Computed values

formula, symmetry, case, functional, result, lab value
LuTeI, P3m1, -, r²SCAN+rVV10, V/N 36 Å^3/atom, -
Pb2ZrTiO6, P4mm, -, HSE06 hybrid DFT, calculated band gap 3.5 eV, -
Mo2P, Pmmn, -, r2SCAN meta-GGA, V/N 15 Å^3/atom, -
LiN, Pmmm, -, r2SCAN meta-GGA, ΔHf -0.4 eV/atom, -
NaLiPdSe2, Cmc2_1, -, r2SCAN meta-GGA, V/N 21 Å^3/atom, -
HgIn2Se4, I-4, -, "a calculation of effective masses (r²SCAN on HSE06's structure, without spin-orbit coupling)", hole effective mass in the lightest direction 0.78 m₀; highest hole effective mass in any crystal direction 0.83 m₀; separation ΔE between the top valence band and the next lower band at the hole band edge 0.00 eV; minimum interband spacing to the next-higher band over near-edge electron states 1.97 eV; smallest energy separation to the next band among states near the valence band maximum 0.00 eV; r2SCAN mean effective mass m* of the heavier carrier type 0.79 m₀, -
TaPdPt2, I4/mmm, -, "r²SCAN, for its lowest face", surface energy 2.11 J/m^2; WF 5.08 eV, -
KAl2Ge, P4/nmm, -, r2SCAN meta-GGA, ΔE for the lowest-energy site swap of two unlike atoms 1.19 eV, -
NbHSe2, P63/mmc, -, r2SCAN meta-GGA, "electron density-of-states effective mass 2.10 m₀; smallest principal value of the conduction-band effective mass tensor 0.53 m₀; heaviest principal electron mass 0.74 m₀; vertical energy gap from the conduction band edge to the next band up 0.55 eV; m*_DOS,h 2.75 m₀; hole effective mass in the lightest direction 0.96 m₀", -
Mo2B2TeSe5, P3m1, -, r2SCAN meta-GGA, r2SCAN electronic dielectric constant 11.22, -
LiCaSn4, P4/mmm, -, r2SCAN meta-GGA, calculated band gap 0.0 eV, -
K2GeF6, P63mc, gap: G0W0, the Bethe-Salpeter equation (on r²SCAN's bands), BSE-calculated electron–hole binding energy of the lowest-lying spin-singlet exciton 2.660 eV; energy separation from S1 to the first bright excitonic state 786 meV; splitting between the lowest singlet and the first non-dark singlet 786 meV; total oscillator strength of the lowest bright exciton 1.66 per nm³; oscillator strength of the first bright exciton along its strongest polarization direction 5.0 per nm³; singlet–triplet exchange splitting of the lowest exciton 306.7 meV, -
GaGeS, R-3m, -, r²SCAN+D4, "electron density-of-states effective mass 0.17 m₀; minimum interband spacing to the next-higher band over near-edge electron states 0.99 eV; smallest principal value of the conduction-band effective mass tensor 0.18 m₀; heaviest principal electron mass 0.19 m₀; vertical energy gap from the conduction band edge to the next band up 1.06 eV; m*_DOS,h 1.61 m₀", -
ZrCl4, Pca2_1, -, HSE06+D3, ΔHf -2.0 eV/atom, ZrCl4 (P2/c): formation enthalpy = -981 kJ/mol (298 K)
ScI3Cl2, C2/c, -, r²SCAN+rVV10, ε(0) 10, -
BaMg2CoH8, Pmmm, "wavelength: 633, thickness: 10", "r²SCAN, from the optical spectrum", plasma frequency of the conduction electrons 3.32 eV, -
Tl2TiO3, P2_1/m, -, r²SCAN+rVV10, V/N 18 Å^3/atom, -
AlB2-type BaGa2, P6/mmm, -, linear response in PBEsol, electron-phonon coupling constant 0.66, -
ScGe, Cmcm, -, "r²SCAN, from the Fermi surface", ⟨ħω_p⟩ 4.01 eV, -
LaRh3Be2, P6/mmm, -, DFT (PBEsol), logarithmically averaged phonon energy ħω_log 14.6 meV; London magnetic penetration depth of the defect-free crystal 51 nm; clean-limit coherence length 3839 nm; λep⟨(ħω)²⟩ 214 meV², -
shandite-type Rh3Pb2S2, -, -, linear response in PBEsol, electron-phonon coupling constant 0.42, -
Ca2BrF2, P4mm, -, optB86b-vdW, density 3.22 g cm⁻³; formation energy with respect to competing phases 43 meV atom⁻¹; DOS(EF) 0.13 per eV per atom, -
YC, Pnma, -, "a learned potential, quasi-harmonic to first order, on a structure that the potential relaxed and DFT didn't", axial thermal expansivity (1/c)(dc/dT) at room temperature from an ML potential 12.1 ppm/K, -
hexagonal GaS, -, -, r2SCAN meta-GGA, net magnetization 0.0 μ_B/atom, -
ZrGeO4, I4_1/a, -, r2SCAN meta-GGA, maximum phonon frequency ω_max at the Gamma point (no NAC) 794 cm⁻¹; frequency of the most intense Raman mode in the 120–400 cm⁻¹ range 373 cm⁻¹; absolute Raman efficiency of the dominant line in the 120–400 cm⁻¹ window 129.2 10⁻⁹ per cm and steradian; Raman efficiency summed over all non-longitudinal modes between 120 and 400 cm⁻¹ 223.4 10⁻⁹ per cm and steradian; peak area of the strongest Raman mode in the 120–400 cm⁻¹ region normalized to the area of the entire spectrum 26 %, "highest zone-centre phonon = 802 cm⁻¹ (powder, Raman spectroscopy)"
CdSeO4, Pmn2_1, -, DD-r²SCANH with spin-orbit coupling, calculated band gap 5.9 eV, -
CsMgBi, P4/nmm, -, r²SCAN+rVV10, density 5.40 g cm⁻³; cohesive energy per atom 2.36 eV/atom, -
RbIO3, Cc, -, "at 0 K, r²SCAN", maximum rij^S 9.41 pm/V; maximum clamped electro-optic figure of merit n³r 47.2 pm/V; maximum clamped n³r/ε (ε along the applied field) 8.46 pm/V, -
NaCaSb, Pnma, -, r²SCAN+rVV10, frequency of the lowest-lying optic mode at the zone centre 63 cm⁻¹; maximum phonon frequency ω_max at Γ (with NAC) 219 cm⁻¹, -
Rb2AgRhI6, P-3m1, -, DFT (PBEsol), net magnetization 0.0 μ_B/atom, -
TlLu2GaS4, R-3m, -, HSE06 hybrid DFT, calculated band gap 1.5 eV, -
MgRh2Cd, Fm-3m, -, DFT (PBEsol), V/N 15 Å^3/atom, -